beryllium silver tin telluride (BeAg₂SnTe₄) (I-42m); GGA-PBEsol; N(E) within ~0.2 eV of E<sub>F</sub> 0.207 states/eV per atom; Voigt–Reuss–Hill shear modulus 15.88 GPa; E<sub>VRH</sub> 42.98 GPa; elastic constant C<sub>11</sub> 60.32 GPa; elastic constant C<sub>12</sub> 41.99 GPa; elastic constant C<sub>13</sub> 42.18 GPa
Tl2PdHgCl6 (C2/m); B3PW91; calculated min. direct gap 3.244 eV
Ba2CN2F2 (P-3m1); GGA-PBEsol (remark: without LO-TO splitting); maximum zone-center phonon frequency (no LO-TO splitting) 2088 cm^-1
VOsPt<sub>2</sub> (P4/mmm, No. 123); rev-vdW-DF2+SOC; total magnetic moment per atom 0.1 Bohr magnetons per atom
MoGaO3 (P21/m); GGA-PBEsol (remark: not the ground state); calculated electronic band gap 0.0 eV
BaMnGe (P4/nmm, No. 129), under biaxial strain of -2% in the (100) plane; GGA-PBEsol; N(E) within ~0.2 eV of E<sub>F</sub> 0.864 states/eV per atom; spin polarization P close to the Fermi level -39.14 %; highest spin magnetic moment among all atomic sites 2.337 μB; energy relative to the unstrained structure 3.860 meV/atom; average in-plane stress (σ<sub>xx</sub> + σ<sub>yy</sub>)/2 (tensile > 0) -1.104 GPa; vs lab value: unstrained BaMnGe (P4/nmm): ordered moment 3.7 μB (for Mn, by neutron diffraction)
LaAg2Pt3 (Cmmm), on the lattice of LaRh2Pt3; GGA-PBEsol; N(E) within ~0.2 eV of E<sub>F</sub> 0.456 states/eV per atom; ħω_p (directional average) 4.851 eV; mean ρ<sub>0</sub> × λ over crystal directions 13.43 10⁻¹⁶ Ω m²
MnNi5 (Cmmm); MACE-MPA-0 (machine-learned potential); bulk elastic modulus 184 GPa
IrNiCu (P3m1, No. 156); r²SCAN; lowest optical-branch frequency at the BZ center (negative for an imaginary mode) 101.7 cm^-1
In<sub>5</sub>Br<sub>3</sub>I<sub>2</sub> (C2/m, No. 12); r2SCAN+SOC (remark: doubtful: it includes the strain energy of another functional's geometry); heat of formation -0.7 eV atom⁻¹
zinc blende InP, uniaxial ε_[110] = +2.4%, ε<sub>⊥</sub> = 0; r2SCAN0; calculated electronic band gap 2.0 eV; vs lab value: unstrained InP (cubic (-43m), F-43m): band gap 1.35 eV
Ni<sub>4</sub>Zn<sub>3</sub>Al (I4/mmm, No. 139), at 5 GPa; HSE03; N(E) within ~0.2 eV of E<sub>F</sub> 0.293 states/eV per atom
TiNiP (P-6m2, No. 187); rSCAN; volume per atom 13 Å³/atom
Pb2ScNbO6 (R-3); GGA-PBEsol; heat of formation -2.4 eV atom⁻¹
Pb<sub>2</sub>CGe (P3m1, No. 156); PET-MAD-S 1.6 (machine-learned potential); heat of formation 1.0 eV atom⁻¹
HfTiCoNi (Amm2, No. 38); r²SCAN; heat of formation -0.3 eV atom⁻¹